Computed values

* Ni8Si (I4/mmm): r²SCAN, Reuss's bound at 300 K BR (300 K, r2SCAN) 213.8 GPa
* SiSeS (P2_1/c): r²SCAN+rVV10, Reuss's bound at 300 K BR (300 K, r2SCAN) 14.3 GPa
* Ti3W2O12 (Pbcn): r²SCAN, Reuss's bound at 300 K BR (300 K, r2SCAN) 58.5 GPa
* orthorhombic barium orthosilicate (Pnma): r²SCAN, Reuss's bound at 300 K BR (300 K, r2SCAN) 73.3 GPa
* L12 triiron aluminide (Pm-3m): r²SCAN, Reuss's bound at 300 K BR (300 K, r2SCAN) 155.6 GPa; vs lab value: Fe3Al (Fm-3m): bulk modulus = 136 GPa (298 K, isothermal)
* Ag2SiS3 (P2_1/c): r²SCAN, Reuss's bound at 300 K BR (300 K, r2SCAN) 37.8 GPa
* chalcopyrite copper gallium telluride (I-42d): r²SCAN, Reuss's bound at 300 K BR (300 K, r2SCAN) 52.3 GPa; vs lab value: bulk modulus = 51.5 GPa (from speeds of sound)
* double perovskite calcium orthotellurate: r²SCAN, Reuss's bound at 300 K BR (300 K, r2SCAN) 119.1 GPa
* LiTa3B8 (P6/mmm): r²SCAN, Reuss's bound at 300 K BR (300 K, r2SCAN) 178.2 GPa
* Mg4ZnSe5 (Cmc2_1): r²SCAN, Reuss's bound at 300 K BR (300 K, r2SCAN) 50.9 GPa
* La2Al2Pb3 (C2/m): r²SCAN, Reuss's bound at 300 K BR (300 K, r2SCAN) 48.2 GPa
* Sc4Ir2Pd (I4/mmm): r²SCAN, Reuss's bound at 300 K BR (300 K, r2SCAN) 101.0 GPa
* YTi4N6 (Cmcm): r²SCAN, Reuss's bound at 300 K BR (300 K, r2SCAN) 225.3 GPa
* G-phase Mg6Ni16Ge7: r²SCAN, Reuss's bound at 300 K BR (300 K, r2SCAN) 140.3 GPa
* dizirconium silicide (I4/mcm): r²SCAN, Reuss's bound at 300 K BR (300 K, r2SCAN) 127.8 GPa
* HfNb3C4 (R-3m): r²SCAN, Reuss's bound at 300 K BR (300 K, r2SCAN) 285.5 GPa